Computed values

GW (G0W0 from PBEsol) predicts that wurtzite aluminum nitride in P6₃mc has a computed band gap of 5.62 eV. When it is measured, the band gap is 6.2 eV (2H, direct).
LDA gives LiAuTaCl6 in R3 a density of electronic states g(E) within roughly 0.2 eV on either side of the Fermi level of 0.613 states/eV per atom.
SevenNet-0 (machine-learned potential) predicts that Mg₅SnO₆ in C2/m has a softest optical mode frequency at q = 0 (negative if unstable) of -33.42 cm⁻¹.
HSE06@PBE gives MgTe in P63mc (+3% uniaxial strain along [11-20]) a computed band gap of 3.15 eV. In the lab, unstrained MgTe (F-43m) shows a band gap of 3.6 eV.
PBE gives Sr2HfNbO6 in I4/m a D_calc of 6.609 g cm⁻³, a mean distance to the closest neighbouring atom of 2.169 angstrom, a lattice parameter along the a axis of 5.751 angstrom, a c of 8.244 angstrom and an average distance from the Nb site to its 6 nearest neighbors of 2.038 angstrom.
r²SCAN predicts that Li₂Mn₃RhO₈ in R3̄m has a net magnetization of 0.71 μB per atom.
LDA predicts that Ba₃Ti₂SnO₉ in Pmm2 (remark: doubtful: it includes the strain energy of another functional's geometry) has an E_f of -3.14 eV/atom.
mBJ predicts that TiWO₅ in C2 has a computed band gap of 3.09 eV.
PBE+D3(BJ) gives AlB₇N₈ in Cmm2 (-3% [001] uniaxial strain, lateral dimensions fixed) a mh* (harmonic average over directions) of 2.671 m_e, an energy difference ΔE with respect to the unstrained lattice of 21.29 meV per atom and a longitudinal stress in uniaxial tension (+) or compression (−) of -24.40 GPa.
PBE predicts that Pt₄Ni₂CuAgAl₈ in Imm2 ((001) plane strained biaxially by +2%) has a lattice parameter along the a axis of 6.177 angstrom, a lattice parameter b of 6.264 angstrom, a c of 11.82 angstrom, a D_calc of 9.331 g cm⁻³, a mean distance to the closest neighbouring atom of 2.595 angstrom and a shortest Al–neighbor distance in the first coordination shell of 2.561 angstrom.
MACE-MPA-0 (machine-learned potential) gives InBP₂ in R3m a bulk modulus K of 72 GPa.
GFN1-xTB (tight binding) gives ordered Ge₀.₇₅Si₀.₂₅ in P3m1 (uniaxially strained by -0.5% along [0001]) a softest optical mode frequency at q = 0 (negative if unstable) of 53.65 cm⁻¹.
r²SCAN+D3(BJ) predicts that ordered Bi₂Te₀.₅Se₀.₅ in P3̄m1 has an E_f of -0.15 eV/atom.
WC predicts that FeCo₂Pt₂ in I4/mmm has a density of electronic states g(E) within roughly 0.2 eV on either side of the Fermi level of 0.897 states/eV per atom, a spin polarization ratio near the Fermi energy of -57.44 % and a maximum spin magnetic moment on a single atom of 2.767 μ_B.
HSE06@PBE predicts that RbLiTa₂O₆ in R3m has a computed smallest direct gap of 4.468 eV.
PET-OMAD-S (machine-learned potential) gives HgZnSiSe₄ in I4̄ a bulk modulus K of 35 GPa.
PBE+D3(BJ) gives HfSnSe4 in P-3m1 (+1.6% biaxial strain in the (0001) plane) an energy difference ΔE with respect to the unstrained lattice of 5.021 meV per atom and an average in-plane stress (tensile positive) of 1.989 GPa.
PBEsol predicts that Ba2ZrSnO6 in Fm-3m (at 8 GPa) has a computed smallest direct gap of 4.745 eV. In the lab, BaZr0.5Sn0.5O3 (alloy, Pm-3m) at ambient pressure shows a band gap of 4.2 eV (UV-vis diffuse reflectance at room temperature).
GW (G0W0 from PBEsol) gives ordered W₀.₅Mo₀.₅Se₂ in P6̄m2 a computed smallest direct gap of 1.757 eV. Experiment gives W0.5Mo0.5Se2 (alloy, P63/mmc) a smallest direct gap of 1.56 eV (optical absorption at room temperature).
PBE predicts that BaSrSb in Imm2 has a D_calc of 4.630 g cm⁻³, a mean distance to the closest neighbouring atom of 3.476 angstrom, a lattice parameter along the a axis of 5.169 angstrom, a lattice parameter b of 5.230 angstrom, a c of 18.40 angstrom and an average distance from the Sb site to its 9 nearest neighbors of 3.650 angstrom.
GFN1-xTB (tight binding) predicts that ZrSi₄C₅ in P3m1 has an effective mass of electrons of 3.73 m_e.
mBJ predicts that yttrium niobate in P2/c (initial structure: P2/c) has a computed band gap of 4.19 eV. When YNbO4 (C2/c) is measured, the band gap is 4.1 eV.
vdW-DF-cx gives IrCuAl₄ in P4/mmm (remark: doubtful: it includes the strain energy of another functional's geometry) an E_f of -0.27 eV/atom.
PBE gives wurtzite cadmium selenide an atomic volume of 30.2 A^3/atom. Experimentally, it has a volume of 28.05 Å³/atom (diffraction).
PBE gives lead metatantalate in R3 an effective mass of electrons of 1.16 m_e.
PBEsol+D3(BJ) predicts that AlBN₂ in R3m (uniaxially strained by -0.5% along [0001]) has a computed band gap of 3.04 eV.
r²SCAN+rVV10 gives Sn₄ZnS₅ in I4/mmm (at 1.5 GPa) a lattice parameter along the a axis of 4.011 angstrom, a c of 28.66 angstrom, a D_calc of 5.046 g cm⁻³, a mean distance to the closest neighbouring atom of 2.505 angstrom, a shortest Zn–neighbor distance in the first coordination shell of 2.286 angstrom and a longest Zn bond length in the first coordination shell of 2.286 angstrom.
LDA gives a sheet of MoS2 (remark: doubtful) a mh* (harmonic average over directions) of 3.305 m_e.
r²SCAN+D3(BJ) gives Al₆P₂As₃Sb in Cm (using the Ga₆P₂As₃Sb cell parameters) (remark: doubtful) a mh* (harmonic average over directions) of 0.311 m_e.
LDA predicts that WAsI in P6̄m2 (using the WPI cell parameters) has a density of electronic states g(E) within roughly 0.2 eV on either side of the Fermi level of 0.633 states/eV per atom.
LDA (VWN) gives MnZn₄ in Im3̄m (remark: not the ground state; doubtful) a density of electronic states g(E) within roughly 0.4 eV on either side of the Fermi level of 0.775 states/eV per atom.
PBEsol gives Sc₃GaAlN₅ in I4mm ((001) biaxial strain, ε∥ = +1.5%, ε⊥ = 0) (remark: doubtful: the gap is so narrow that the bands may be inverted) a mh* (harmonic average over directions) of 0.308 m_e.